compound; symmetry; case; functional; remark; result; observed
WVO4; Cmmm; -; DFT-PBEsol; not the ground state; magnetic moment 0.27 μB/atom; -
Ti2HfGeO8; Pmmm; neutral titanium monovacancy (site 2 of 2), supercell size: 36 atoms; PBEsol+U; doubtful: the moment doesn't fit the electron count, so bands are partly filled on this k-mesh; "total spin magnetic moment of the cell 3.78 μB; maximum spin magnetic moment on a single atom 0.332 μB"; -
L21 AlFeCo2; -; neutral aluminum monovacancy, supercell size: 32 atoms; DFT-PBEsol; doubtful: the average over energy may be far from the value at the Fermi level itself, and can even change the other way; "electronic DOS in a window of about ±0.4 eV centered on the Fermi energy 0.487 states/eV per atom; spin polarisation in the vicinity of the Fermi level -8.61 %"; -
Al2GaInSe6; R3; neutral hydrogen at an interstitial site, 30-atom simulation cell, with respect to the elemental phases; PET-OMAD-S+D3(BJ) (machine-learned potential); -; defect formation enthalpy ΔH_f 0.56 eV; -
GeSiO4; P-421m; neutral oxygen monovacancy (next to 2 Ge and 1 Si), supercell size: 24 atoms; PBE0@PBE; -; "calculated max. energy gap near E_F 4.775 eV; calculated electronic gap between occupied and empty levels 4.775 eV"; -
MoWTe4; Cm; sheet, number of layers: 1; r2SCAN+D3(BJ); -; "nearest-neighbor distance averaged over all atoms 2.720 Å; vertical distance between the top and bottom atoms 3.595 Å; cell length a 3.541 Å; lattice parameter b 6.134 Å"; -
tetragonal SnO; -; sheet, number of layers: 1; SevenNet-l3i5 (machine-learned potential); doubtful: it includes the strain energy of another functional's geometry; formation energy from the elements -1.26 eV per atom; -
ZnSe; -; (110) slab, film thickness 12.0 Å; BLYP+D3(BJ); -; valence band maximum below the vacuum level 5.53 eV; ionisation energy 6.82 eV ((110) face)